DFT results

Calculations on AgInVF6 in F-43m with DFT-r2SCAN yield an average volume per atom of 17 Å³ per atom.

With MACE-MPA-0 (machine-learned potential), we obtain for orthorhombic Li2Ba2BiSb in Imma ((001) plane strained biaxially by +2%) an average volume per atom of 33 Å³ per atom.

Calculations on monoclinic NbW2AgAl5 in C2 ((100) plane strained biaxially by -1%) with MACE-MPA-0 (machine-learned potential) yield an average volume per atom of 16 Å³ per atom.

With DFT-PBEsol, we obtain for triclinic HgIn2PbI3Cl in P-1 (P1 atomic arrangement with 47% mixed pairs) an average volume per atom of 34 Å³ per atom.

With MACE-MPA-0 (machine-learned potential), we obtain for Ge2Si in I4/mcm an average volume per atom of 18 Å³ per atom.

Calculations on trigonal VTi2Si2C5 in P3m1 ((11-20) plane strained biaxially by +1.5%) with DFT-HSE06 (remark: doubtful) yield an average volume per atom of 12 Å³ per atom.

With HISS, we obtain for trigonal SnAu2InBi in P3m1 an average volume per atom of 28 Å³ per atom.

Calculations on monoclinic YSc2Al3N6 in Cm with PET-MAD-S 1.6 (machine-learned potential) yield an average volume per atom of 11 Å³ per atom.

Calculations on monoclinic C6H9N3S2 in P2_1 (at 1 gigapascals) with rVV10 yield an average volume per atom of 10 Å³ per atom.

Calculations on hexagonal SrCuSi in P6_3/mmc with DFT-PBEsol yield an average volume per atom of 22 Å³ per atom.

With MACE-MPA-0 (machine-learned potential), we obtain for tetragonal TiVO4 in I-4m2 an average volume per atom of 12 Å³ per atom.

With PET-OMat-S+D3(BJ) (machine-learned potential), we obtain for orthorhombic OsCl4 in Cmmm an average volume per atom of 23 Å³ per atom.

With PET-OMat-S (machine-learned potential), we obtain for hexagonal Y2O3 in P-3m1 (-3.6% uniaxial strain parallel to [1-100]) an average volume per atom of 14 Å³ per atom. In the lab, unstrained Y2O3 (Ia-3) shows a volume of 14.87 Å³/atom (diffraction).

Calculations on tetragonal CsBaP in P4/nmm with DFT-r2SCAN yield an average volume per atom of 43 Å³ per atom.

With r2SCAN+D3(BJ), we obtain for ZnTe in R-3m an average volume per atom of 28 Å³ per atom. Experiment gives ZnTe (F-43m) a volume of 28.08 Å³/atom (diffraction).

With GFN1-xTB (tight binding), we obtain for GeC in P63/mmc (-2.4% uniaxial strain along [0001]) (remark: doubtful: it relaxed to a cell whose proportions differ from the given one's by over 8%) an average volume per atom of 19 Å³ per atom.

With DFT-r2SCAN, we obtain for monoclinic Ga3AlN2P2 in Pm an average volume per atom of 15 Å³ per atom.

Calculations on tetragonal Ru2Mo2Si3Ge in P4mm with PET-OMat-S (machine-learned potential) yield an average volume per atom of 14 Å³ per atom.

Calculations on tetragonal Cd2Be3Te5 in I-4m2 with DFT-PBEsol yield an average volume per atom of 27 Å³ per atom.

With HSEsol, we obtain for tetragonal Pd5GaP in P4/mmm an average volume per atom of 14 Å³ per atom.

With SevenNet-l3i5 (machine-learned potential), we obtain for Co2B in I4/mcm an average volume per atom of 9 Å³ per atom. As measured, it has a volume of 8.85 Å³/atom (diffraction).

Calculations on cubic PbHfO3 with DFT-HSE06 yield an average volume per atom of 14 Å³ per atom. When PbHfO3 (Pbam) is measured, the volume is 14.10 Å³/atom (100 K, diffraction).

With DFT-PBEsol, we obtain for orthorhombic Mn3Co5 in Pmm2 an average volume per atom of 10 Å³ per atom.

Calculations on HfTi2NiSi4 in Pm with DFT-PBEsol yield an average volume per atom of 14 Å³ per atom.